The (0001) face of Ca1 Mg2 Sb2 [P-3m1, trigonal] (7.5 Å thin film) was studied in DFT-PBE, where its ionization energy equals 3.7 eV.
Within LAK, the (010) surface of TaNbAs2 [Imm2] (3.4 Å film) is found to have an ionization energy of 4.9 eV.
The (100) face of α-cristobalite SiO$_{2}$ (5.1 Å thin film) was studied in HSE06@PBE, where its ionization energy equals 9.9 eV. Experiment gives SiO2 (amorphous) an ionisation energy of 9.4 eV.
The (11-20) face of Al2 Ba1 P2 [P6$_{3}$/mmc, hexagonal] (7.9 Å thin film) was studied in DFT-PBE, where its ionization energy equals 3.2 eV.
Within SCAN, the (11-20) surface of InGaSb2 [P3m1] (4.5 Å film) is found to have an ionization energy of 5.2 eV.
Within vdW-DF-C09, a film with its surfaces parallel to the (110) planes of B1 P1 (t ≈ 11 Å, outermost P atoms replaced with N) is found to have an ionization energy of 5.1 eV.
Within PBEsol+U+D3, the (100) face of Cu1 La1 O1 S1 [P4/nmm, tetragonal] (6.0 Å thin film) is found to have an ionization energy of 4.0 eV.
The (010) surface of In3PAsSb [Imm2] (4.4 Å film) was studied in DFT-PBEsol, where its ionization energy equals 4.8 eV.
Within DFT-PBE, the (100) face of tetragonal SrTiO$_{3}$ (8.3 Å thin film) is found to have an ionization energy of 6.1 eV. Measurements on SrTiO3 (cubic perovskite, Pm-3m) find an ionisation energy of 7.5 eV ((001) face, photoelectron spectroscopy).
A sheet of Bi2Sb2SeSTe4 was studied in DFT-r2SCAN (remark: doubtful), where its ionization energy equals 5.0 eV.
The (100) face of Be1 Ge1 P4 Sn1 Zn1 [I-4, tetragonal] (10.8 Å thin film) was studied in DFT-r2SCAN, where its ionization energy equals 5.0 eV.
Within DFT-PBE, the (100) face of Al1 As1 Ga2 Sb2 [Imm2, orthorhombic] (8.6 Å thin film) is found to have an ionization energy of 4.7 eV.